Simulation summary

| crystal | symmetry | method | cell volume per atom [A^3/atom] | expt. |
|---|---|---|---|---|
| CaV3O5 | No. 11 | r²SCAN+U | 10.6 | - |
| NaNiF3 | Pnma | r²SCAN+U | 11.3 | volume 11.42 Å³/atom (293 K, diffraction) |
| BaNbO2N | P4mm | DFT (r2SCAN) | 14.7 | - |
| Sb2TeSe2 | R-3m | r²SCAN+rVV10 | 28.9 | Sb2TeSe2 (R3m): volume 28.79 Å³/atom (diffraction) |
| LaMoN3 | No. 161 | DFT (r2SCAN) | 13.1 | - |
| Sr4AlMoO8 | No. 65 | r²SCAN+U | 13.3 | - |
| BaCl2·H2O | Pnma | DFT (r2SCAN) | 18.9 | - |
| BaTi2O5 | No. 12 | DFT (r2SCAN) | 12.7 | volume 12.68 Å³/atom (diffraction) |